We ran r2SCAN meta-GGA on monoclinic Ba5SrO10C2 in C2, no. 5 and found that its heat of formation is -2.55 eV per atom. When Zr3CuH4 in P4/mmm is calculated with r2SCAN meta-GGA, the heat of formation is -0.49 eV per atom. We ran r2SCAN+U on monoclinic FeTlF4 in C2/c, no. 15 and found that its heat of formation is -2.45 eV per atom. When trigonal Sn7Pd3Sb2 in P-3m1, no. 164 is calculated with DFT (PBE), the heat of formation is -0.19 eV per atom. When orthorhombic KCdCl3 (potassium cadmium trichloride) in Pnma, no. 62 is calculated with r2SCAN+rVV10, the heat of formation is -1.82 eV per atom. Experiment gives KCdCl3 (Pnma) a formation enthalpy of -844.7 kJ/mol (298 K, quoted from Glushko's handbook). We ran r2SCAN meta-GGA on orthorhombic GaFeCu2S4 in P2221, no. 17 and found that its heat of formation is -0.62 eV per atom. We ran r2SCAN+rVV10 on trigonal SnAg2Te2 in P-3m1, no. 164 and found that its heat of formation is -0.12 eV per atom. When hexagonal Pb5Pd3Cs in P6/mmm, no. 191 is calculated with r2SCAN meta-GGA, the heat of formation is -0.26 eV per atom. When trigonal AgTlTeCl6 in P312, no. 149 is calculated with r2SCAN+rVV10, the heat of formation is -0.84 eV per atom. We ran r2SCAN+rVV10 on orthorhombic Au4TlI5 in Cmm2, no. 35 and found that its heat of formation is -0.14 eV per atom. When Te3O7 in C2 is calculated with r2SCAN meta-GGA, the heat of formation is -0.95 eV per atom. We ran DFT-LDA on trigonal Al2Be3Si5C8 in P3m1, no. 156 and found that its heat of formation is -0.20 eV per atom. We ran DFT (PBE) on orthorhombic PbRb2O3 in Cmcm, no. 63 and found that its heat of formation is -1.18 eV per atom. When RuRh3B4 in P-6m2 is calculated with r2SCAN meta-GGA, the heat of formation is -0.39 eV per atom. When jacobsite (Mn ferrite) is calculated with r2SCAN meta-GGA, the heat of formation is -1.79 eV per atom. As measured, it has a formation enthalpy of -1.814 eV/atom (spinel, 298 K, galvanic cell EMF). When cubic Rh3Ru4Sc8 in Pm-3m, no. 221 is calculated with r2SCAN meta-GGA, the heat of formation is -0.75 eV per atom.